{"formula": "scotlandite (lead sulfite)", "xc": "GGA-PBEsol", "volume [Å³ per atom]": 14.5, "experiment": "volume = 14.77 Å³/atom (diffraction)"}
{"formula": "ordered Hf₀.₇₅Zr₀.₂₅O₂", "sg": "No. 121", "case": "neutral Li interstitial defect (Liᵢ), calculated in a cell of 24 atoms", "xc": "LAK", "total magnetic moment per cell [Bohr magnetons]": 1, "largest atomic spin magnetic moment [Bohr magnetons]": 0.701}
{"formula": "Al₃Cu₂", "sg": "No. 164", "case": "neutral H interstitial defect (Hᵢ), calculated in a cell of 30 atoms", "xc": "GGA-PBE", "largest displacement magnitude among host-lattice atoms [Å]": 0.084}
{"formula": "rock-salt lead telluride", "sg": "No. 225", "case": "(001) surface plane, film 13.1 angstroms in thickness", "xc": "HSE", "E_vac − E_VBM [eV]": 5.01, "experiment": "PbTe (Fm-3m): ionisation energy = 5 eV (photoemission threshold)"}
{"formula": "ordered CuIn₀.₅Ga₀.₅O₂", "sg": "No. 164", "case": "neutral In monovacancy (VIn), calculated in a cell of 32 atoms", "xc": "PW91", "total magnetic moment per cell [Bohr magnetons]": 3, "largest atomic spin magnetic moment [Bohr magnetons]": 0.275}
{"formula": "ordered Sc₀.₅In₀.₂₅Al₀.₂₅N", "sg": "No. 10", "case": "Sr replacing Sc (SrSc) (site 1 of 2), ε_biaxial = -0.5%, strain plane (001) in the ordered-cell basis, doping level 1/8", "xc": "r²SCAN", "remark": "doubtful: the moment doesn't fit the electron count, so bands are partly filled on this k-mesh", "total magnetic moment per cell [Bohr magnetons]": 0.850, "largest atomic spin magnetic moment [Bohr magnetons]": 0.110}
{"formula": "PtHfSi", "sg": "No. 62", "case": "(110) surface plane, film 6.7 angstroms in thickness", "xc": "GGA-PBEsol", "work function [eV]": 4.16}
{"formula": "MnCuAs", "sg": "No. 129", "case": "(100) surface plane, film 7.1 angstroms in thickness", "xc": "GGA-PBEsol", "remark": "not the ground state", "density of states within about 0.2 eV of the Fermi energy [states/eV per atom]": 0.616, "near-EF spin polarization [%]": -8.09, "largest atomic spin magnetic moment [Bohr magnetons]": 3.099}
{"formula": "InSc₃YN₅", "sg": "No. 107", "case": "(110) surface plane, film 9.2 angstroms in thickness", "xc": "LDA", "electron affinity χ [eV]": 3.21}
{"formula": "ZnCu₃Mg₂", "sg": "No. 166", "case": "Li replacing Zn (LiZn), on 1 of 4 sublattice sites", "xc": "GGA-PBE", "remark": "doubtful", "energy of substitution [eV]": 0.37}
{"formula": "Li3AuS2", "sg": "Ibam", "case": "(010) surface, 11.2 Å film", "xc": "GGA-PBE", "E_vac − E_VBM [eV]": 4.15}
{"formula": "Hg2SeS", "sg": "P-4m2", "xc": "GGA-PBEsol", "density [g/cm^3]": 7.809, "average nearest-neighbor distance ⟨dNN⟩ [Å]": 2.584, "mean interatomic distance between sulfur and its 4 nearest neighbouring atoms [Å]": 2.563, "mean interatomic distance between selenium and its 4 nearest neighbouring atoms [Å]": 2.650}
{"formula": "Si₄GeC₃", "sg": "No. 215", "case": "neutral interstitial Ge (Geᵢ), 32-atom supercell, elemental reference states", "xc": "GGA-PBE", "remark": "doubtful: it includes the strain energy of another functional's geometry", "formation energy E_f [eV]": 3.83}
{"formula": "WMo₂Hf₃N₆", "sg": "No. 143", "xc": "r²SCAN", "remark": "doubtful: it includes the strain energy of another functional's geometry", "ΔH_mix relative to HfWN₂ (P6̄) and HfMoN₂ (P6̄) [meV per atom]": -6.901}
{"formula": "ordered Sc₀.₄In₀.₄Ga₀.₂N", "sg": "No. 160", "case": "C replacing N (CN) (next to 3 In and 3 Sc), on 1 of 20 sublattice sites", "xc": "GGA-PBE", "remark": "doubtful: it includes the strain energy of another functional's geometry", "energy of substitution [eV]": 3.30}
{"formula": "Sr3CrN3", "sg": "P63/m", "case": "(0001) surface, 13.0 Å film", "xc": "r²SCAN", "remark": "doubtful: a reported test of magnetic order or of stability may not show what is said of it", "γ_surf [J/m2]": 0.74}